First-principles data

| Formula | Symmetry | System | expt. | Method | Remark | Result |
|---|---|---|---|---|---|---|
| BaAu3Bi3 | P63/m | - | - | Meep, on r2SCAN+rVV10 | - | wire-grid extinction ratio at 248 nm 21.1 dB; wire-grid transmittance at 248 nm 44 % |
| Ge2S3 | C2 | - | - | r2SCAN+D4 | - | density 3.20 g/cm³; energy above competing phases 56 meV/atom |
| platinum digermanide (PtGe₂) | Pnnm | - | volume = 17.39 Å³/atom (diffraction) | LDA | - | volume 17.1 Å³/atom |
| Cu₃La₂Pt | Fmmm | - | - | r²SCAN | - | net moment 0.00 μB/atom |
| monoclinic CaO₆Sr₂W | - | - | - | r²SCAN | - | density 5.93 g/cm³; energy above competing phases -38 meV/atom; cohesive energy 6.13 eV/atom |
| Cu₂Ga₂Se₃Te | C2 | - | - | r2SCAN+rVV10 | - | bulk modulus 68 GPa |
| zinc-blende ZnSe | F-43m | bands: hse06, direction: fastest, kelvin: 300, field: 100, length: 50, mass: 0.14, screening: 0.056 | - | ensemble Monte Carlo (on r2SCAN's valleys corrected by HSE06, with an input set by hand) | with an input chosen by hand | mean velocity of electrons over their first 50 nm at 100 kV/cm 2.96 10⁷ cm/s; electron mobility along the field by Monte Carlo 660 cm²/(V s) |
| (11-21)-oriented Ga₃Mn₅ surface | P6₃/mcm | - | - | r²SCAN | - | surface energy 1.60 J/m2 |